DFT results

Task: estimate the HSE06@PBE result for a sheet of Ge2SSe (Pmc21) (4 layers).
Answer: calculated band gap 1.32 eV
As measured, bulk Ge2SSe (alloy, Pnma) has a band gap of 1.28 eV (optical absorption).

Task: estimate the EAM (force field) result for Mo3 Ta2 (Fmmm, No. 69).
Answer: lowest optical phonon at the zone centre (negative if imaginary) 63.80 cm⁻¹

Task: estimate the r2SCAN result for the (11-20) surface of TaP (P-6m2) (8.2 Å film) (remark: doubtful).
Answer: density of states within about 0.2 eV of the Fermi level 0.389 states/eV per atom

Task: estimate the AM05 result for neutral antisite Li on the Te sublattice in K1 Li1 Te1 (P4/nmm, No. 129) ((001)-oriented, in-plane biaxial strain of +1.5%, supercell size 24 atoms).
Answer: calculated widest gap near the Fermi level 0.596 eV and calculated gap between filled and empty levels 0.000 eV

Task: estimate the r2SCAN result for AgMg2GaSe2S2 (Pmn21).
Answer: density 3.914 g/cm³, mean distance to the nearest neighbour 2.386 Å, lattice constant a 8.261 Å, lattice constant b 6.933 Å, lattice constant c 6.641 Å and mean distance from S to its 4 nearest neighbours 2.435 Å

Task: estimate the PET-OMat-S (machine-learned potential) result for As3 Co2 Ni2 P1 (Pmm2, No. 25).
Answer: volume 13.6 Å³/atom

Q: What does AM05 give for Pd1 Pt3 Si2 Sn2 Ti4 (Cmm2, No. 35)?
A: The mean electron mass is 0.78 m_e.

Task: estimate the HSE06@PBE result for a Cd substitutional on Zn (site 3 of 3) in Hg2 Mg1 S6 Zn3 (Cm, No. 8) (1 in every 6 substituted).
Answer: calculated widest gap near the Fermi level 1.945 eV and calculated gap between filled and empty levels 1.945 eV

Q: What does r²SCAN+D3(BJ) give for a Cu substitutional on Mg in ordered Mg0.75Zn0.25O (Pm-3m, No. 221) (1 in every 12 substituted)?
A: The net spin moment of the cell is 1 μB and the largest spin moment on one atom is 0.687 μB.

Q: What does RPBE give for Ag4Pb2SiGeS8 (C2)?
A: The density of states within about 0.4 eV of the Fermi level is 0.118 states/eV per atom.

Q: What does HSE03 give for an atomically thin sheet of S2 W1 (P63/mmc, No. 194) (2-layer slab)?
A: The calculated band gap is 1.79 eV.
Experimentally, S2 W1 (2H monolayer, P63/mmc) has an optical gap of 2.04 eV (monolayer, film, 280 K, photoluminescence).

Task: estimate the HSE06@PBE result for the (11-20) facet of Cd1 Ge1 O3 (R-3c, No. 167) (film thickness 5.3 Å).
Answer: ionization energy 7.42 eV